First-principles data

r2SCAN+U gives calcite-type VBO₃ a V/N of 9 A^3/atom. Experimentally, it has a volume of 8.64 Å³/atom (diffraction). r²SCAN predicts that monoclinic BaIn₂RuO₆ in C2/m, no. 12 has a V/N of 16 A^3/atom.